First-principles data

| formula | space group | case | experimental value | method | volume per atom [A^3/atom] |
|---|---|---|---|---|---|
| simple cubic Si | - | - | Si (Fd-3m): volume = 20.02 Å³/atom (300 K, diffraction) | r²SCAN+D3(BJ) | 15.8 |
| PdPtSi2 | P21/m, monoclinic | -1.5% uniaxial strain along [100] | - | DFT (PBEsol) | 14.6 |
| 2H-CuScO2 | P63/mmc, hexagonal | -2.4% biaxial strain in the (10-10) plane | unstrained CuScO2 (P63/mmc): volume = 12.78 Å³/atom (11 K, diffraction) | rigid-ion Morse (force field) | 12.1 |
| hexagonal WO3 | P6/mmm, hexagonal | at 8 GPa | WO3 (P6/mmm) at ambient pressure: volume = 14.99 Å³/atom (diffraction) | r2SCAN meta-GGA | 14.5 |
| Cd6S3Se2Te | Cm, monoclinic | -1.5% uniaxial strain along [001] | - | DFT (PBEsol) | 27.3 |
| A-type Nd2O3 | - | - | Nd2O3 (P321): volume = 15.35 Å³/atom (diffraction) | SevenNet-0 (machine-learned potential) | 15.7 |
| ScLuYLaO6 | R3, rhombohedral | - | - | MACE-MPA-0 (machine-learned potential) | 16.0 |
| Al3GaN4 | P1, triclinic | Cm order with 42% unlike pairs | - | PET-MAD-S 1.6 (machine-learned potential) | 10.7 |
| NiSe | P63mc | - | NiSe (P63/mmc): volume = 15.51 Å³/atom (diffraction) | DFT (PBE) | 19.0 |
| Sb | Pm-3m | - | volume = 31.55 Å³/atom (diffraction) | PET-OMat-S (machine-learned potential) | 29.6 |
| PbHgSe2 | R3m | - | - | rev-vdW-DF2 | 30.6 |
| TaRuBa2O6 | P4/mmm, tetragonal | - | - | SevenNet-l3i5 (machine-learned potential) | 13.8 |
| WMoO6 | P4/mmm, tetragonal | +0.5% biaxial strain in the (001) plane | - | DFT (PBE) | 14.1 |
| CrNiO4 | Cmcm, orthorhombic | - | volume = 11.57 Å³/atom (diffraction) | DFT-LDA | 10.5 |
| Sn3Ge7 | R3m, rhombohedral | - | - | PET-OMat-S (machine-learned potential) | 27.7 |
| ScInGa2O6 | P-3m1 | -2% biaxial strain in the (0001) plane | - | PET-MAD-S 1.6 (machine-learned potential) | 11.0 |
| Ge3Sn | P21/m | - | - | GFN1-xTB (tight binding) | 26.1 |
| PtAg | Pm | - | - | MACE-MPA-0 (machine-learned potential) | 16.5 |
| NiCo2Ti2Si4 | P3m1, trigonal | +0.75% biaxial strain in the (11-20) plane | - | DFT (PBEsol) | 13.8 |
| HfTaC | R3m | - | - | RPBE | 15.4 |
| NbGa3Li3O8 | R-3m, rhombohedral | - | - | MACE-MPA-0 (machine-learned potential) | 10.4 |
| ZnCdMg2O4 | P4/mmm, tetragonal | at 3 GPa | - | DFT (PBEsol) | 10.5 |
| wurtzite AlN | P63mc | at 10 GPa | AlN (P63mc) at ambient pressure: volume = 10.43 Å³/atom (diffraction) | DFT (PBE) | 10.1 |
| Te-I | - | - | volume = 33.77 Å³/atom (diffraction) | PBEsol+D3 | 31.6 |
| Pt2Pd4Si3 | Amm2, orthorhombic | - | - | r²SCAN+rVV10 | 14.2 |
| Ni2Pt | Cmmm, orthorhombic | - | - | DFT-LDA | 11.8 |
| tetragonal TiBaO3 | P4mm, tetragonal | - | volume = 12.85 Å³/atom (diffraction) | MACE-MPA-0+D3(BJ) (machine-learned potential) | 13.0 |
| orthorhombic ZnSiN2 | Pna21, orthorhombic | +0.5% uniaxial strain along [100] | - | optB88-vdW | 10.6 |
| 4H-SiC | - | +2.4% uniaxial strain along [1-100] | unstrained SiC (R3m): volume = 10.36 Å³/atom (diffraction) | MACE-MPA-0 (machine-learned potential) | 10.7 |
| HfZr2Ga | Fm-3m | - | - | DFT (PBE) | 20.5 |
| NiPtGe2 | Pmn21, orthorhombic | -3% uniaxial strain along [010] | - | PET-OMat-S (machine-learned potential) | 15.6 |
| GaZn2CuSe4 | R3m, rhombohedral | -1% biaxial strain in the (0001) plane | - | DFT (PBEsol) | 22.0 |